Ge1 Nb1 Si3 Ti3 (Pm, monoclinic)
functional: GGA-PBEsol
lattice constant a: 4.402 Å
lattice constant b: 3.581 Å
lattice constant c: 7.530 Å
density: 5.503 g/cm³
mean distance to the nearest neighbour: 2.577 Å
β of the conventional cell: 90.79 °

Nb1 P1 (I4_1md, tetragonal)
functional: GGA-PBEsol
lattice constant a: 3.319 Å
lattice constant c: 11.28 Å
density: 6.620 g/cm³
mean distance to the nearest neighbour: 2.518 Å
shortest distance from Nb to its first shell of neighbours: 2.518 Å
longest distance from Nb to its first shell of neighbours: 2.523 Å
experiment: a = 3.334, c = 11.373 Å (single crystal, single-crystal X-ray diffraction), density = 6.5 g/cm³ (tetragonal, 298 K)

ordered Sn0.25Ge0.375Si0.375 (Cm, monoclinic), -2% uniaxial strain along [100]
functional: GGA-PBEsol
lattice constant a: 13.23 Å
lattice constant b: 4.108 Å
lattice constant c: 7.143 Å
density: 4.680 g/cm³
mean distance to the nearest neighbour: 2.428 Å
shortest distance from Ge to its first shell of neighbours: 2.394 Å

Cl1 F2 V1 (P4/mmm, tetragonal), +1% biaxial strain in the (110) plane
functional: GGA-PBE
lattice constant a: 3.892 Å
lattice constant c: 4.824 Å
density: 2.828 g/cm³
mean distance to the nearest neighbour: 2.062 Å
shortest distance from Cl to its first shell of neighbours: 2.412 Å
longest distance from Cl to its first shell of neighbours: 2.412 Å

Al3 As2 Sb1 (P3m1, trigonal), -0.75% uniaxial strain along [0001]
functional: GGA-PBEsol
lattice constant a: 4.138 Å
lattice constant c: 10.06 Å
density: 3.924 g/cm³
mean distance to the nearest neighbour: 2.486 Å
shortest distance from As to its first shell of neighbours: 2.453 Å
longest distance from As to its first shell of neighbours: 2.504 Å

Cu1 O1 (P6_3/mmc, hexagonal), +1% biaxial strain in the (0001) plane
functional: PBE+D3(BJ)
lattice constant a: 3.237 Å
lattice constant c: 16.75 Å
density: 5.213 g/cm³
mean distance to the nearest neighbour: 1.870 Å
shortest distance from O to its first shell of neighbours: 1.869 Å
longest distance from O to its first shell of neighbours: 1.870 Å
experiment: unstrained Cu1 O1 (C2/c): density = 6.5 g/cm³ (298 K)

K2InMnF6 (Fm-3m)
functional: PBE+U
lattice constant a: 8.837 Å

ordered Mg0.5Zn0.5O (P-4m2, tetragonal)
functional: GGA-PBE
lattice constant a: 3.282 Å
lattice constant c: 4.548 Å
density: 4.125 g/cm³
mean distance to the nearest neighbour: 1.991 Å
shortest distance from Zn to its first shell of neighbours: 2.007 Å
longest distance from Zn to its first shell of neighbours: 2.007 Å

Cu3 In1 O2 (Pmma, orthorhombic)
functional: GGA-PBE
lattice constant a: 7.059 Å
lattice constant b: 5.890 Å
lattice constant c: 4.687 Å
density: 5.751 g/cm³
mean distance to the nearest neighbour: 1.959 Å

B2 Co1 Fe2 Ni1 (Fmm2, orthorhombic), +0.75% biaxial strain in the (001) plane
functional: DFT-LDA
lattice constant a: 4.130 Å
lattice constant b: 6.895 Å
lattice constant c: 6.998 Å
density: 8.365 g/cm³
mean distance to the nearest neighbour: 2.090 Å
shortest distance from Fe to its first shell of neighbours: 2.111 Å

Ag1 Cu1 S1 (Cmcm, orthorhombic)
functional: GGA-PBE
lattice constant a: 3.974 Å
lattice constant b: 6.838 Å
lattice constant c: 8.468 Å
density: 5.874 g/cm³
mean distance to the nearest neighbour: 2.330 Å
shortest distance from Ag to its first shell of neighbours: 2.440 Å
experiment: a = 4.06, b = 6.66, c = 7.99 Å (diffraction, on the paper's own axes), density = 6.26 g/cm³ (stromeyerite, from X-ray cell)

Ge3Si3N8 (Pm), -0.8% biaxial strain in the (001) plane
functional: r²SCAN
lattice constant a: 7.748 Å
lattice constant b: 2.969 Å
lattice constant c: 7.856 Å
density: 4.372 g/cm³
mean distance to the nearest neighbour: 1.761 Å
shortest distance from Ge to its first shell of neighbours: 1.790 Å

SnWO5 (Amm2)
functional: GGA-PBEsol
lattice constant a: 3.808 Å
lattice constant b: 3.793 Å
lattice constant c: 13.55 Å
density: 6.490 g/cm³
mean distance to the nearest neighbour: 1.897 Å
shortest distance from O to its first shell of neighbours: 1.773 Å

Al1 As4 In6 Sb3 (R3m, rhombohedral), +1% biaxial strain in the (0001) plane
functional: GGA-PBE
lattice constant a: 4.518 Å
lattice constant c: 76.27 Å
density: 5.102 g/cm³
mean distance to the nearest neighbour: 2.703 Å
shortest distance from As to its first shell of neighbours: 2.673 Å
longest distance from As to its first shell of neighbours: 2.737 Å

Ag1 Au1 Br2 O8 (R3m, rhombohedral)
functional: PBE+D3(BJ)
lattice constant a: 6.417 Å
lattice constant c: 26.30 Å
density: 3.148 g/cm³
mean distance to the nearest neighbour: 1.764 Å
shortest distance from O to its first shell of neighbours: 1.639 Å
longest distance from O to its first shell of neighbours: 1.749 Å

Sr2RuSnO6 (C2/m), +1% uniaxial strain along [001]
functional: GGA-PBE
lattice constant a: 9.861 Å
lattice constant b: 5.662 Å
lattice constant c: 5.829 Å
density: 6.159 g/cm³
mean distance to the nearest neighbour: 2.124 Å
shortest distance from Sn to its first shell of neighbours: 2.081 Å

FeB-type HfSi (Pnma)
functional: GGA-PBE
lattice constant a: 6.897 Å
lattice constant b: 3.792 Å
lattice constant c: 5.245 Å
density: 10.00 g/cm³
mean distance to the nearest neighbour: 2.590 Å
shortest distance from Si to its first shell of neighbours: 2.470 Å
experiment: a = 6.889, b = 3.772, c = 5.223 Å (diffraction, on the paper's own axes), density = 10.28 g/cm³ (X-ray)

Nb1 O2 (Pbca, orthorhombic), -1% biaxial strain in the (001) plane
functional: GGA-PBE
lattice constant a: 4.962 Å
lattice constant b: 5.263 Å
lattice constant c: 9.946 Å
density: 6.387 g/cm³
mean distance to the nearest neighbour: 2.053 Å
shortest distance from O to its first shell of neighbours: 2.025 Å
experiment: unstrained Nb1 O2 (tetragonal, I41/a): density = 5.9 g/cm³ (theoretical density)

Ag1 Ti2 (I4/mmm, tetragonal), at 4.5 GPa
functional: GGA-PBEsol
lattice constant a: 2.850 Å
lattice constant c: 11.81 Å
density: 7.047 g/cm³
mean distance to the nearest neighbour: 2.778 Å
shortest distance from Ti to its first shell of neighbours: 2.742 Å
longest distance from Ti to its first shell of neighbours: 2.856 Å
experiment: Ag1 Ti2 (MoSi2 type (C11b), I4/mmm) at ambient pressure: a = 2.95 Å

Pt2 Si1 (P6_3/mmc, hexagonal), at 6 GPa
functional: r²SCAN
lattice constant a: 4.034 Å
lattice constant c: 6.181 Å
density: 15.95 g/cm³
mean distance to the nearest neighbour: 2.484 Å
mean distance from the Pt site to its first shell of neighbours: 2.786 Å
experiment: Pt2 Si1 (α, ZrH2 type, I4/mmm) at ambient pressure: density = 15.196 g/cm³ (at 34 at.% Si, X-ray density)

perovskite TlCrO3
functional: PBE+U
lattice constant a: 5.519 Å
lattice constant b: 7.820 Å
lattice constant c: 5.401 Å
experiment: a = 5.395, b = 7.64, c = 5.292 Å (1.5 K, neutron powder diffraction, on the paper's own axes)

CdFeCr2O6 (Pmc21)
functional: PBE+U
lattice constant a: 7.623 Å
lattice constant b: 5.203 Å
lattice constant c: 5.328 Å

Mn2 Ni1 Pt1 (Pmmm, orthorhombic), +0.5% biaxial strain in the (001) plane
functional: DFT-LDA
remark: doubtful
lattice constant a: 2.561 Å
lattice constant b: 3.615 Å
lattice constant c: 4.960 Å
density: 13.15 g/cm³
mean distance to the nearest neighbour: 2.270 Å
shortest distance from Pt to its first shell of neighbours: 2.480 Å

Li3SnC2 (Imm2), at 2 GPa
functional: GGA-PBE
lattice constant a: 4.063 Å
lattice constant b: 5.553 Å
lattice constant c: 17.19 Å
density: 2.801 g/cm³
mean distance to the nearest neighbour: 1.924 Å
shortest distance from Li to its first shell of neighbours: 2.054 Å

NbMoS4 (P-6m2)
functional: PBE+D3(BJ)
lattice constant a: 3.223 Å
lattice constant c: 11.96 Å
density: 4.896 g/cm³
mean distance to the nearest neighbour: 2.432 Å
shortest distance from S to its first shell of neighbours: 2.414 Å
longest distance from S to its first shell of neighbours: 2.449 Å

C49 ZrSi2
functional: r²SCAN
lattice constant a: 3.688 Å
lattice constant b: 14.86 Å
lattice constant c: 3.667 Å
density: 4.870 g/cm³
mean distance to the nearest neighbour: 2.571 Å
shortest distance from Zr to another atom: 2.723 Å
experiment: a = 3.72, b = 14.76, c = 3.67 Å (diffraction, on the paper's own axes), density = 4880 kg/m³ (orthorhombic)

Li2 Se2 V1 (P-4m2, tetragonal)
functional: GGA-PBE
lattice constant a: 4.227 Å
lattice constant c: 6.006 Å
density: 3.447 g/cm³
mean distance to the nearest neighbour: 2.560 Å

Au4VO4 (I-42m), +2% uniaxial strain along [001]
functional: GGA-PBEsol
lattice constant a: 8.091 Å
lattice constant c: 4.108 Å
density: 11.15 g/cm³
mean distance to the nearest neighbour: 1.957 Å
shortest distance from O to its first shell of neighbours: 1.733 Å
longest distance from O to its first shell of neighbours: 1.733 Å

C2 Ge1 Pb3 (P3m1, trigonal), at 2 GPa
functional: GGA-PBEsol
lattice constant a: 3.871 Å
lattice constant c: 10.02 Å
density: 9.173 g/cm³
mean distance to the nearest neighbour: 2.342 Å
mean distance from the Pb site to its first shell of neighbours: 2.320 Å

ordered WGe0.6Si1.4 (Fmm2, orthorhombic), +2% uniaxial strain along [100]
functional: GGA-PBE
lattice constant a: 4.710 Å
lattice constant b: 23.05 Å
lattice constant c: 7.964 Å
density: 10.25 g/cm³
mean distance to the nearest neighbour: 2.612 Å
shortest distance from Ge to its first shell of neighbours: 2.605 Å

Fe2 O3 (R-3c, rhombohedral), -1% uniaxial strain along [0001]
functional: GGA-PBE
lattice constant a: 4.802 Å
lattice constant c: 13.19 Å
density: 6.041 g/cm³
mean distance to the nearest neighbour: 1.897 Å
shortest distance from Fe to its first shell of neighbours: 1.897 Å
longest distance from Fe to its first shell of neighbours: 1.964 Å
experiment: unstrained Fe2 O3 (hematite, R-3c): a = 5.038 Å (powder, natural sample, XRD Rietveld refinement), density = 5.2 g/cm³ (293 K)

Co3 Ge1 Si2 Ti3 (P-6, hexagonal)
functional: DFT-LDA
lattice constant a: 5.969 Å
lattice constant c: 3.640 Å
density: 6.640 g/cm³
mean distance to the nearest neighbour: 2.377 Å